Crystal & Space group & Case & Functional & Remark & Result & lab value \\
\hline
Si2GeSn & P3m1 & +2.4% biaxial strain in the (10-10) plane & GFN1-xTB (tight binding) & - & mean atomic volume 26 Å³ per atom & - \\
ordered TiS$_{1.25}$Se$_{0.75}$ & P3m1 & P3m1-ordered, unlike-pair fraction 10% & DFT (r2SCAN) & doubtful: it includes the strain energy of another functional's geometry & formation energy per atom -1.3 eV per atom & - \\
CuMnF$_{4}$ & Cmmm & constrained to the MnFeF$_{4}$ lattice & DFT (r2SCAN) & - & magnetization M 0.7 μ_B/atom & - \\
ordered W$_{0.25}$Mo$_{0.75}$Se$_{0.5}$Te$_{1.5}$ & P-6m2 & - & DFT-PBEsol & - & electron effective mass m* 0.56 m_0 & - \\
Sr2AuC & Cmcm & - & DFT-PBEsol & - & formation energy per atom 0.2 eV per atom & - \\
wurtzite indium monoarsenide & - & - & hybrid DFT (HSE06) & - & computed lowest direct band-gap energy E$_{dir}$ 0.503 eV & InAs (wurtzite, P63mc): band gap = 0.48 eV (nanostructure, 10 K, polarized photocurrent spectroscopy) \\
Ni & Fm-3m & - & DFT-PBEsol & - & density of states within about 0.2 eV of the Fermi energy 1.620 states/eV per atom; ⟨v$_{F}$⟩ 2.961 10⁵ m/s; DOS spin polarization near E$_{F}$ -79.58 %; G$_{VRH}$ 111.3 GPa; Hill Young's modulus E$_{H}$ 287.8 GPa; second-order elastic constant C$_{11}$ 324.9 GPa & shear modulus = 77 GPa (annealed), Young's modulus = 215 GPa (purity above 98%), C11 = 246.5 GPa (cubic, single crystal, 298 K) \\
InGaSb2 & P3m1 & at 0.5 GPa & PET-OMat-S (machine-learned potential) & - & minimum optical phonon frequency ω$_{min}$ at the Γ point (imaginary modes negative) 31.04 cm-1 & - \\
ordered W$_{0.5}$Mo$_{0.5}$Ge$_{0.5}$Si$_{1.5}$ & Pm & under biaxial strain of -2% in the (001) plane & optB88-vdW & - & density of states within about 0.4 eV of the Fermi energy 0.168 states/eV per atom & - \\
Hf3CoRu2B3 & Amm2 & +2% biaxial strain in the (100) plane & SCAN & doubtful: the average over energy may be far from the value at the Fermi level itself, and can even change the other way & density of states within about 0.2 eV of the Fermi energy 0.212 states/eV per atom & - \\
Nb$_{3}$VS$_{4}$Se$_{4}$ & P-3m1 & +2% biaxial (0001) strain at constant perpendicular cell length & PBE+D3(BJ) & - & magnetization M 0.1 μ_B/atom & - \\
IrNi4Si10 & Immm & - & PET-OMat-S (machine-learned potential) & - & minimum optical phonon frequency ω$_{min}$ at the Γ point (imaginary modes negative) 70.34 cm-1 & - \\
GaAlAs2 & P-4m2 & on the lattice of GaAlP2 & DFT-PBEsol & - & avg. NN distance r$_{NN}$ 2.361 angstrom; ⟨d$_{NN}$⟩ (As site, 4-fold coordination) 2.362 angstrom & - \\
ordered MoS$_{0.25}$Se$_{1.75}$ & Cm & - & GFN1-xTB (tight binding) & doubtful: it relaxed to a cell whose proportions differ from the given one's by over 8% & hole conductivity effective mass (directional harmonic mean) 1.242 m_0 & - \\
Hf3Se5Te & - & sheet, +1.2% biaxial strain in its plane & DFT-PBE & - & electron affinity 4.8 eV & - \\
GeSi3C3Sn & P3m1 & - & WC & - & density of states within about 0.2 eV of the Fermi energy 0.153 states/eV per atom & - \\